Hf5Pd (P4/mmm) by DFT-LDA → electronic density of states near the Fermi level (within about 0.2 eV) 1.019 states/eV per atom
Mg3Zn3S2TeSe3 (Cm) by DFT (PBEsol) (remark: doubtful) → static dielectric constant 9
ZrWSe2Te2 (P2/m) by rVV10 → theoretical bandgap 0.0 eV
HfOsP (P-62m) by r2SCAN meta-GGA → formation energy from the elements -1.0 eV per atom
V4NbC4 (I4/m) by DFT-LDA (remark: doubtful: it includes the strain energy of another functional's geometry) → formation energy from the elements -0.6 eV per atom
B2CSe (I-42d) by MACE-MPA-0 (machine-learned potential) → formation energy from the elements 0.1 eV per atom
YHfNO2 (I212121) by HSE06 hybrid DFT → formation energy from the elements -3.0 eV per atom
Rb3K2I5 (Immm) by DFT-LDA → V/N 40 Å³/atom
SrZnSi (P63/mmc) by HSE12s → electronic density of states near the Fermi level (within about 0.2 eV) 0.134 states/eV per atom
MgCd3B8 (P6/mmm) by DFT (PBEsol) → compression modulus 158 GPa
half-Heusler MgPtSb by DFT-LDA → electronic density of states near the Fermi level (within about 0.4 eV) 0.419 states/eV per atom
Mo3Rh2Pt (P4/mmm) by OFR2 → electronic density of states near the Fermi level (within about 0.2 eV) 0.601 states/eV per atom
Ta5NbAs2P4 (P1) by DFT (PBEsol) → transverse elastic wave velocity in the polycrystal 3.261 km s⁻¹, Debye temperature ΘD from the average sound velocity 428.4 K
Mg3Hf2ZrO9 (Cmmm) by r2SCAN meta-GGA (remark: doubtful) → hole effective mass mh* harmonically averaged over directions 0.637 m₀
In3B4P6As (R3m) by PET-OMat-S (machine-learned potential) → V/N 17 Å³/atom
Nb3AsN (Pm-3m) by rMS-RPBEl → electronic density of states near the Fermi level (within about 0.2 eV) 0.352 states/eV per atom
CuCNS (P63mc) by HSE06 hybrid DFT → theoretical bandgap 3.2 eV [measured: band gap 3.6 eV]
W2SiGe (Cmmm) by HSE06 hybrid DFT → electronic density of states near the Fermi level (within about 0.2 eV) 0.470 states/eV per atom, average band velocity magnitude at EF 9.315 10⁵ m/s
Ti6Ga2P (P-62m) by DFT (PBEsol) → electron-phonon resistivity at 300 K 42 μΩ·cm
In5AlP4Sb2 (P3m1) by GAM → C44 24.31 GPa, VRH Poisson's ratio 0.258, HV (empirical estimate) 4.086 GPa, isotropic aggregate VP 4.229 km s⁻¹, transverse elastic wave velocity in the polycrystal 2.417 km s⁻¹, Debye temperature ΘD from the average sound velocity 260.4 K
LiScBr4 (P2/m) by HSE06+D3 → theoretical lowest direct bandgap 3.741 eV
WVRh6 (P-6m2) by vdW-DF2 → electronic density of states near the Fermi level (within about 0.2 eV) 0.713 states/eV per atom
Ga5P3AsSb (R3m) by r2SCAN meta-GGA → V/N 22 Å³/atom
GaPbO3 (P-31m) by MACE-MPA-0 (machine-learned potential) → GH 16.33 GPa, Hill-averaged Young's modulus 41.18 GPa, C11 128.2 GPa, C12 45.65 GPa, C13 4.83 GPa, C33 16.24 GPa
Ba2Al2O5 (I-42m) by r2SCAN meta-GGA → crystal density 5.231 g/cm^3, ⟨dNN⟩ 1.952 angstrom, unit-cell parameter a 5.621 angstrom, c lattice constant 8.212 angstrom, average distance from Al to its 5 nearest neighbors 1.985 angstrom
BiAsO4 (I41/a), under biaxial strain of -0.5% in the (110) plane by HSE06+BSE → n_BSE(589 nm) 2.433 [measured: unstrained BiAsO4 (tetrarooseveltite, scheelite type, I41/a): refractive index 2.2 (at 589 nm, mean index)]
Sr2AgCuAs2 (P-6m2) by DFT (PBEsol) → compression modulus 59 GPa
AgHBrI (Pm) by DFT-LDA → mean clamped-ion dielectric constant 4.675, long-wavelength index of refraction (isotropic average) 2.162
BaCaAu2Ag2 (P-3m1), 4 GPa by r2SCAN meta-GGA → lowest optical phonon frequency at Γ (imaginary shown as negative) 53.77 1/cm
Zn6Se2Te3S (C2) by rev-vdW-DF2 → V/N 22 Å³/atom
Ba4SeTe3 (Cmmm), +0.8% biaxial strain in the (001) plane by r2SCAN meta-GGA → E_strain 1.020 meV/atom, avg. in-plane stress (+ = tension) 0.479 GPa
SnSi3 (Imm2), +1.6% strain along the [001] axis, no transverse cell relaxation by DFT-LDA (remark: doubtful: the gap is so narrow that the bands may be crossed or inverted) → theoretical lowest direct bandgap 0.069 eV